Calculated properties

formula; space group; system; method; remark; result; measured
PdRhIn₂; P4/mmm; -; DFT-r2SCAN; -; "ρ_0λ within the basal plane 13.09 10⁻¹⁶ Ω m²; c-axis resistivity–mean free path product 8.725 10⁻¹⁶ Ω m²"; -
La₂Cu₂Al₅Ga; Amm2; -; DFT-PBEsol; -; mean Al–neighbor distance (4 nearest neighbors) 2.583 angstrom; -
Li2SiSe3; Imm2; -; DFT-PBEsol; -; V/N 22.3 A^3/atom; -
Co₃Ni₂; C2/m; -; DFT-PBEsol; -; "speed of sound (longitudinal, polycrystalline) 6.530 km s⁻¹; isotropic aggregate V_S 3.597 km s⁻¹; elastic Debye temperature θ_D 546.9 K"; -
hexagonal hafnium diboride; -; uniaxially strained by +3% along [112̄0]; DFT-PBEsol; -; "DOS near E_F (about ±0.2 eV) 0.101 states/eV per atom; strain energy per atom 15.09 meV per atom; uniaxial stress σ (positive in tension) 16.24 GPa"; -
KAg₂SbSe₄; I4̄2m; -; rev-vdW-DF2; -; V/N 28.4 A^3/atom; -
In₄Ga₃P₇; R3m; -; PET-OMAD-S (machine-learned potential); -; ΔE_f -0.26 eV/atom; -
PtPdAg₄; Pmmm; -; DFT (LDA); -; calculated band gap 0.00 eV; -
Zr₃NiO; Cmcm; -; r2SCAN+rVV10; -; DOS near E_F (about ±0.2 eV) 0.653 states/eV per atom; -
V2NSb; P63/mmc; -; DFT (LDA); -; V/N 12.7 A^3/atom; -
In3Ga3SSe5; Cm; +1% biaxial strain in the (001) plane; rVV10; without LO-TO splitting; maximum zone-center phonon frequency (no LO-TO splitting) 290 cm⁻¹; -
half-Heusler MgAuSn; -; -; DFT (LDA); without LO-TO splitting; maximum zone-center phonon frequency (no LO-TO splitting) 215 cm⁻¹; -
stannite Cu2ZnGeSe4; I-42m; +2% biaxial strain in the (001) plane; DFT-r2SCAN; -; V/N 22.1 A^3/atom; unstrained Cu2ZnGeSe4 (I-42m): volume 21.73 Å³/atom (diffraction)
MoPt3; P4/mmm; -; DFT-r2SCAN; -; elastic Debye temperature θ_D 326.8 K; -
rhombohedral graphite (C); R-3m; -; r2SCAN+rVV10; without LO-TO splitting; maximum zone-center phonon frequency (no LO-TO splitting) 1594 cm⁻¹; C (diamond, Fd-3m): highest zone-centre phonon 1332 cm⁻¹ (single crystal, Raman)
RuCu; I4₁/amd; -; DFT (LDA); doubtful: it includes the strain energy of another functional's geometry; ΔE_f 0.27 eV/atom; -
AgPd; P3m1; -; HSEsol+SOC; -; calculated band gap 0.00 eV; -
CaZn₃Ge; I4mm; -; PET-OMat-S (machine-learned potential); -; V/N 19.1 A^3/atom; -
AlGa3NAs3; Pm; -; GFN1-xTB (tight binding); -; lowest zone-centre optic mode frequency (negative when imaginary) 57.48 cm⁻¹; -
Hf2MoIn; Cmmm; -; DFT-HSE06; -; calculated band gap 0.00 eV; -
InLaCuGa₂; I4̄m2; -; SOGGA11; -; DOS near E_F (about ±0.2 eV) 0.285 states/eV per atom; -
Sr2CaMgO4; I-4m2; -; GW (G0W0@HSE06); -; calculated band gap 5.94 eV; -
Co₃Al₂Ge₂; Immm; in the unit cell of Co₃Ga₂Ge₂; DFT-r2SCAN; without LO-TO splitting; maximum zone-center phonon frequency (no LO-TO splitting) 376 cm⁻¹; -
Cu₂HgSnSeS₂Te; Cm; -; PET-MAD-S 1.6 (machine-learned potential); -; B_0 59 GPa; -
SC16 gallium monoarsenide; -; uniaxially strained by +3% along [001]; DFT-r2SCAN; -; V/N 21.5 A^3/atom; unstrained GaAs (F-43m): volume 22.59 Å³/atom (diffraction)
MgHgSe2; P-4m2; +3.6% biaxial strain in the (001) plane; r2SCAN+SOC; -; V/N 28.1 A^3/atom; -
In₅NP₂As₂; R3m; under 4 GPa; GFN1-xTB (tight binding); -; lowest zone-centre optic mode frequency (negative when imaginary) -28.50 cm⁻¹; -
BaSrPb; F4̄3m; -; PET-OMAD-S (machine-learned potential); -; V/N 45.9 A^3/atom; -
Sc₂HfN₃; Immm; -; DFT-PBEsol; -; ρ(300 K) 9.4 μΩ-cm; -
Sr₃FeO; Pm3̄m; -; DFT (LDA); -; V/N 24.4 A^3/atom; -
ScPdIn₂; P4/mmm; -; DFT-r2SCAN; -; "crystallographic density D_x 7.971 g/cm^3; average nearest-neighbour interatomic distance 2.899 angstrom; lattice parameter a 3.276 angstrom; lattice constant c 7.394 angstrom; Sc-site bond length averaged over the 12 nearest neighbours 3.164 angstrom"; -
Ag₃AlB₈; P6/mmm; -; r2SCAN+rVV10; -; V/N 10.0 A^3/atom; -